Simulation summary

* ZnCo3O7 (R-3): r²SCAN+U calculated energy band gap 1.36 eV
* Pd5ZnAl4 (P4/mmm): r2SCAN meta-GGA bulk modulus B0 168 GPa
* Ag2Ga (Cmcm): r2SCAN meta-GGA calculated energy band gap 0.00 eV
* tantalum (P6_3/mmc): r2SCAN meta-GGA free-carrier plasma frequency 2.67 eV, vF,rms 3.31 ×10⁵ m/s, product of resistivity and mean free path 27.5 ×10⁻¹⁶ Ω m², minimum plasma frequency 2.36 eV, ωp,max 2.82 eV, resistivity scaling figure of merit ρλ for the best axis 25.0 ×10⁻¹⁶ Ω m² [lab value: Ta (Im-3m): plasma energy = 7.2 eV (295 K, Drude fit)]
* Hf4ZnP (I422): r2SCAN meta-GGA Vzz(Hf) -14.8 ×10²¹ V/m², hafnium electric field gradient (EFG) asymmetry parameter 0.20, abs(CQ) for Hf 1203 MHz, highest Hf NQR frequency 257 MHz, Vzz(Zn) 8.04 ×10²¹ V/m², zinc electric field gradient (EFG) asymmetry parameter 0.00
* bismuth sulfate (C2/c): r²SCAN shifted to the HSE06 gap refractive index (589 nm, 37° from c) 1.79, refractive index along the b axis at 589 nm 1.81, index of refraction at 589 nm along a principal axis tilted 48° from a 1.85
* Pd8Au (I4/mmm): r2SCAN meta-GGA single-crystal elastic constant C11 261 GPa, single-crystal elastic constant C12 123 GPa, single-crystal elastic constant C13 160 GPa, single-crystal elastic constant C33 215 GPa, single-crystal elastic constant C44 67.3 GPa, single-crystal elastic constant C66 24.5 GPa
* Ag2Au9Sn (P4/mmm): r2SCAN meta-GGA density of states at the Fermi energy 0.33 per eV per atom
* Ti5VCo6 (Immm): r2SCAN meta-GGA density of states at the Fermi energy 0.50 per eV per atom
* CsLi2TeCl (I4mm): r²SCAN+rVV10 average Bader volume per Cs atom 39.7 Å3, average Bader volume per Li atom 3.9 Å3, average Bader volume per Te atom 56.1 Å3, average Bader volume per Cl atom 38.6 Å3
* SrGa2Ge (Pnma): r2SCAN meta-GGA density of states at the Fermi energy 0.24 per eV per atom
* TiVMo6 (P4/mmm): r2SCAN meta-GGA ΔHf -0.11 eV/atom
* AgPdCrO4 (Imma): HSE06 hybrid DFT calculated min. direct gap 1.57 eV
* C16H11BrO2 (P-1): r²SCAN+rVV10 conduction-band effective mass 6° off the ac-plane normal 1.3 m0, effective mass mn* for electrons 6° away from the a axis 14 m0, effective electron mass along c* 35 m0
* MgRuSn (I4mm): r2SCAN meta-GGA abs(CQ) for Ru 86.5 MHz, highest Ru NQR frequency 26.0 MHz, Vzz(Sn) -8.91 ×10²¹ V/m², tin electric field gradient (EFG) asymmetry parameter 0.00
* Nb2Fe3Sn (P6_3/mmc): r2SCAN meta-GGA d ln μ/d ln V of the magnetic moment μ 1.33, bulk modulus 156 GPa
* Mn2NiAl (I-4m2): r2SCAN meta-GGA wavelength at the reflectance minimum 530 nm, reflectivity at the dip wavelength 49 %
* Sc4RhGe8 (Pmm2): r2SCAN meta-GGA real permittivity ε′ at 633 nm 1.2, dielectric loss factor ε″ at 633 nm wavelength 21
* Sc6PdAu5 (Cmmm): r2SCAN meta-GGA (ρλ)_max (worst transport axis) 15.3 ×10⁻¹⁶ Ω m²
* Ti4Mo3Cu (Pmmm): r2SCAN meta-GGA imaginary part of the dielectric constant due to interband transitions at 3 eV 18, imaginary part of the dielectric constant due to interband transitions at 5 eV 11
* BeAs2 (P2_1/c): HSE06 hybrid DFT calculated energy band gap 1.41 eV
* CaGa2Bi (P4/mmm): r2SCAN meta-GGA mean Bader charge on calcium atoms 1.34 e, mean Bader charge on gallium atoms -0.30 e, mean Bader charge on bismuth atoms -0.73 e
* NaLaTc2O8 (I-4): r2SCAN meta-GGA magnetization M 0.00 μB/atom
* Tl2U3WO12 (P-1): r²SCAN+U ΔHf -2.69 eV/atom